DFT results

Formula & Symmetry & Method & Bulk modulus [GPa] & experiment \\
\hline
Ag5 Na3 Se4 & P-43m, cubic & PET-MAD-S 1.6 (machine-learned potential) & 44 & - \\
ordered WS$_{0.8}$Se$_{0.4}$Te$_{0.8}$ & Cm, monoclinic & PET-OMat-S+D3(BJ) (machine-learned potential) & 53 & - \\
Ga3 S2 Se1 & C2/m, monoclinic & PBE+D3(BJ) & 33 & - \\
ordered Ga$_{0.5}$Al$_{0.5}$Sb$_{0.875}$As$_{0.125}$ & R3m, rhombohedral & PET-MAD-S 1.6 (machine-learned potential) & 52 & - \\
ordered In$_{0.5}$Ga$_{0.5}$Sb$_{0.75}$P$_{0.25}$ & R3m, rhombohedral & DFT-PBE & 44 & - \\
ordered In$_{0.5}$Al$_{0.25}$Ga$_{0.25}$P & Cm, monoclinic & DFT-PBE & 69 & - \\
Nb4As3P & Cm & PET-OMAD-S (machine-learned potential) & 161 & - \\
HfTi2NiSi4 & Pm & PET-OMat-S (machine-learned potential) & 115 & - \\
ordered GaTe$_{0.5}$Se$_{0.25}$S$_{0.25}$ & Cm, monoclinic & rVV10 & 29 & - \\
Al2 Ga1 In3 O12 Zn3 & Cm, monoclinic & MACE-MPA-0 (machine-learned potential) & 157 & - \\
Cl6 Cs1 Rb1 Sn1 & F-43m, cubic & SevenNet-0 (machine-learned potential) & 8 & - \\
Mo2 Si6 W1 & C222, orthorhombic & DFT-PBEsol & 226 & - \\
In1 N3 Sc1 Y1 & P3m1, trigonal & DFT-PBEsol & 185 & - \\
MgSiO3 & C2/m & rigid-ion Morse (force field) & 145 & MgSiO3 (ilmenite): bulk modulus 212 GPa (isothermal) \\
Mg3 O6 Se1 & R-3, rhombohedral & DFT-PBEsol & 141 & - \\
cubic BaSnO3 & Pm-3m & RPBE+D3 & 126 & bulk modulus 178 GPa (cubic perovskite, powder, high-pressure x-ray diffraction) \\